{"formula": "Pt2ThSi2", "sg": "I4/mmm", "case": "-3.6% (100) biaxial strain, out-of-plane dimension fixed", "xc": "LAK", "calculated band gap [eV]": 0.0}
{"formula": "Zn3SeTe2", "sg": "P3m1", "case": "+1% biaxial strain in the (0001) plane", "xc": "DFT-r2SCAN", "lattice constant a [Å]": 4.256, "lattice constant c [Å]": 20.65, "density [g/cm³]": 5.437, "mean distance to the nearest neighbour [Å]": 2.567, "shortest distance from Te to its first shell of neighbours [Å]": 2.626, "longest distance from Te to its first shell of neighbours [Å]": 2.654}
{"formula": "AlInO3", "sg": "R-3c", "xc": "MACE-MPA-0 (machine-learned potential)", "elastic constant C44 [GPa]": 77.74, "Poisson's ratio (Hill average)": 0.370, "longitudinal speed of sound in a polycrystal [km/s]": 6.277, "transverse speed of sound in a polycrystal [km/s]": 2.847, "elastic Debye temperature [K]": 439.9}
{"formula": "GaInO3", "sg": "R32", "case": "-0.75% (0001) biaxial strain", "xc": "HSE06@PBE", "calculated smallest direct gap [eV]": 3.086, "observed": "unstrained GaInO3 (β-Ga2O3 type, C2/m): band gap 3.3 eV (approximate)"}
{"formula": "TaWSe2Te2", "sg": "P3m1", "case": "-1.5% biaxial strain in the (0001) plane", "xc": "DFT-PBEsol", "remark": "doubtful", "density of states within about 0.4 eV of the Fermi level [states/eV per atom]": 0.481}
{"formula": "PtFeMn", "sg": "P3m1", "case": "in the unit cell of MnFeNi", "xc": "DFT-PBE", "density of states within about 0.2 eV of the Fermi level [states/eV per atom]": 1.129, "mean Fermi velocity [10⁵ m/s]": 3.549}
{"formula": "TiSnBa2O6", "sg": "Fm-3m", "xc": "DFT-PBE", "static dielectric constant": 37}
{"formula": "In2S3 (indium(III) sulfide)", "sg": "R-3m", "case": "ε_[1-100] = -1%, uniaxial", "xc": "PBE+D3(BJ)", "lattice constant c [Å]": 26.44, "density [g/cm³]": 4.917, "mean distance to the nearest neighbour [Å]": 2.572, "shortest distance from In to its first shell of neighbours [Å]": 2.515, "longest distance from In to its first shell of neighbours [Å]": 2.834, "mean transverse strain [%]": 0.317, "observed": "unstrained In2S3 (β, I41/amd): density 4.63 g/cm³ (300 K)"}
{"formula": "AlSb", "sg": "F-43m", "case": "-3% biaxial strain in the (001) plane", "xc": "DFT (LDA)", "density [g/cm³]": 4.428, "mean distance to the nearest neighbour [Å]": 2.628, "shortest distance from Sb to its first shell of neighbours [Å]": 2.628, "longest distance from Sb to its first shell of neighbours [Å]": 2.628, "strain normal to the (001) plane [%]": 2.972, "observed": "unstrained AlSb (cubic, F-43m): density 4.26 g/cm³ (298 K)"}
{"formula": "GeSb2Te4 (GST124)", "sg": "R-3m", "case": "+1.5% (10-10) biaxial strain", "xc": "PET-OMAD-S (machine-learned potential)", "energy relative to the unstrained cell [meV/atom]": 1.759, "mean in-plane stress, positive in tension [GPa]": 0.687}
{"formula": "Ni10Zn3Si3", "sg": "Amm2", "case": "+0.75% biaxial strain in the (010) plane", "xc": "DFT-PBEsol", "volume [Å³/atom]": 11}
{"formula": "SnInMgAu2", "sg": "P-6m2", "xc": "DFT-PBE", "density of states within about 0.2 eV of the Fermi level [states/eV per atom]": 0.380}
{"formula": "Na2NiO2", "sg": "Immm", "xc": "DFT-PBE", "remark": "doubtful", "static dielectric constant": 9}
{"formula": "AlBNAs", "sg": "P-6m2", "case": "ε_[11-20] = +1%, uniaxial", "xc": "PBE+D3(BJ)", "volume [Å³/atom]": 15}
{"formula": "ordered PbZr0.5Ti0.5O3", "sg": "P4mm", "case": "ε_[100] = +1.5%, uniaxial", "xc": "PET-OMAD-S+D3(BJ) (machine-learned potential)", "energy relative to the unstrained cell [meV/atom]": 1.520, "uniaxial stress, positive in tension [GPa]": 2.555}
{"formula": "Sn2Si4C3Ge3", "sg": "Cm", "xc": "SCAN", "remark": "doubtful: it includes the strain energy of another functional's geometry", "formation energy [eV/atom]": 0.4}
{"formula": "VTiSi2", "sg": "Immm", "case": "ε_[001] = +3%, uniaxial", "xc": "DFT-PBEsol", "volume [Å³/atom]": 13}
{"formula": "ordered SnS1.5Se0.5", "sg": "Pm", "xc": "PBE+D3", "remark": "doubtful", "hole mass (harmonic mean over directions) [m_e]": 0.753}
{"formula": "HfZrN2", "sg": "P4mm", "case": "+1% biaxial strain in the (001) plane", "xc": "DFT-PBEsol", "strain normal to the (001) plane [%]": -0.417}
{"formula": "In2CuSn", "sg": "C2/m", "case": "at 2 GPa", "xc": "DFT-PBEsol", "density of states within about 0.2 eV of the Fermi level [states/eV per atom]": 0.382, "mean Fermi velocity [10⁵ m/s]": 11.21}
{"formula": "perovskite BaZrS3", "sg": "Pnma", "xc": "DFT-r2SCAN", "remark": "doubtful", "static dielectric constant": 25, "observed": "static permittivity 80 (distorted perovskite (GdFeO3 type), single crystal, impedance spectroscopy)"}
{"formula": "CaBAs", "sg": "C2/m", "case": "-3.6% biaxial strain in the (001) plane, other dimensions held", "xc": "DFT-r2SCAN", "density of states within about 0.2 eV of the Fermi level [states/eV per atom]": 0.683, "energy relative to the unstrained cell [meV/atom]": 20.34, "mean in-plane stress, positive in tension [GPa]": -4.407}
{"formula": "HgCaOS", "sg": "P63mc", "case": "+1.6% (0001) biaxial strain, out-of-plane dimension fixed", "xc": "DFT-r2SCAN", "calculated band gap [eV]": 1.1}
{"formula": "LiAg", "sg": "P4/mmm", "xc": "DFT-r2SCAN", "density of states within about 0.2 eV of the Fermi level [states/eV per atom]": 0.280, "mean Fermi velocity [10⁵ m/s]": 10.20}